Computed values

* tetragonal TlInSe$_2$ (thallium indium diselenide) (space group I4/mcm), (101) surface, t$_{film}$ = 5.1 Å: HSE calculated band gap 2.45 eV; vs measured: bulk TlInSe2 (I4/mcm): band gap 1.22 eV (single crystal, 300 K, indirect)
* AlSb (aluminum antimonide): LAK calculated band gap 1.69 eV; vs measured: band gap 1.63 eV (zincblende)
* rock salt sodium fluoride (space group Fm$\bar{3}$m): HSE06@PBE calculated band gap 8.23 eV; vs measured: band gap 11.5 eV (approximate)
* monoclinic MoSeS (molybdenum sulfide selenide) (space group C2/m), isolated sheet, layer count 1: HSE06@PBE calculated band gap 2.14 eV; vs measured: MoSeS (Janus 1H monolayer, P3m1): optical gap 1.75 eV (monolayer, 77 K, photoluminescence)
* BeSnP2 (space group I-42d): r²SCAN+D3(BJ) calculated band gap 1.18 eV
* tetragonal NaBiS$_2$ (sodium bismuth sulfide) (space group I4$_1$/amd): HSE06@PBE calculated band gap 1.22 eV; vs measured: NaBiS2 (alloy, Fm-3m): band gap 1.4 eV (nanostructure, optical absorption)
* SnSiO4 (space group Cmmm), (010) surface, 9.8 Å film: HSE06@PBE calculated band gap 2.88 eV
* rhombohedral La$_2$LuScO$_6$ (space group R3): r²SCAN calculated band gap 3.99 eV
* InGa3As4 (space group P-43m): GGA-PBEsol (remark: doubtful: the gap is so narrow that the bands may be crossed or inverted) calculated band gap 0.08 eV; vs measured: In0.25Ga0.75As (alloy, F-43m): band gap 1.18 eV (film, strained on GaAs, optical measurement)
* orthorhombic HInO$_2$ (space group Pmn2$_1$): PBE+D3 calculated band gap 1.71 eV; vs measured: optical gap 3.7 eV (at an unstated temperature, by diffuse reflectance, on a powder)
* triclinic SnSSe (space group P1): revPBE calculated band gap 1.43 eV; vs measured: SnSSe (alloy, P-3m1): band gap 1.59 eV (nanostructure, diffuse reflectance)
* Si$_2$N$_2$O (disilicon dinitride oxide), slab model of the (110) surface, ≈9 Å thick, N → Sb substitution at the outermost N sites: HSE06@PBE calculated band gap 1.20 eV
* orthorhombic ordered SnS$_{1.5}$Se$_{0.5}$ (space group Pmn2$_1$), isolated sheet, 2L: HSE06@PBE calculated band gap 1.66 eV
* cubic Li$_2$CdPd (space group Fm$\bar{3}$m): GGA-PBEsol calculated band gap 0.00 eV
* triclinic PtAuSn$_6$Ge$_2$ (space group P1): GGA-PBEsol calculated band gap 0.00 eV
* tetragonal Na$_2$HF (space group P4/mmm), (110) surface, t$_{film}$ = 9.4 Å: HSE06@PBE calculated band gap 4.52 eV